Simulation summary

r2SCAN meta-GGA predicts that Ba₃BiAs [Pnma] has a calculated VBM–CBM gap of 0.97 eV. r²SCAN+rVV10 predicts that Na₁₂O₅Cl₂ [I4/mmm] has a bulk modulus K of 31 GPa. As measured, IrAs2 (P21/c) has a density of 10.86 g/cm³ (300 K). r²SCAN+rVV10 gives iridarsenite (IrAs₂) a mass per unit volume of 10.83 g/cc, an energy above the convex hull of competing phases of -123 meV per atom and a cohesive energy E_c of 5.13 eV per atom. r²SCAN+rVV10 predicts that Na2MgGeTe4 [I-42m] has a V/N of 29.3 Å3/atom. HSEsol predicts that RaSrI₄ [P2₁] has an E_f of -1.91 eV per atom. GGA-PBE predicts that ErFe₂Si₂ [I4/mmm] (no spin) has a V/N of 14.7 Å3/atom. Measurements on GaSe (P-6m2) find a volume of 24.14 Å³/atom (diffraction). r²SCAN+rVV10 gives GaSe [P6̄m2] a V/N of 24.5 Å3/atom. r²SCAN+rVV10 gives KAgMn₃Se₄ [Cmm2] a V/N of 26.9 Å3/atom. r²SCAN+rVV10 gives RhTeI [P6₃mc] an energy above the convex hull of competing phases of 23 meV per atom. Experiment gives Li2TiO3 (C2/c) a formation enthalpy of -1670.7 kJ/mol, or -2.8859 eV/atom (298.15 K). r²SCAN+U predicts that Li₂TiO₃ [Cmc2₁] has an E_f of -2.80 eV per atom. GGA-PBE predicts that La3MnON4 [I4/mcm] has a mass per unit volume of 6.86 g/cc, an energy above the convex hull of competing phases of -35 meV per atom, a cohesive energy E_c of 6.03 eV per atom and a D(E_F) of 0.11 per eV per atom. GGA-PBE gives YOBr [P4/nmm] a net spin moment of 0.00 Bohr magnetons per atom.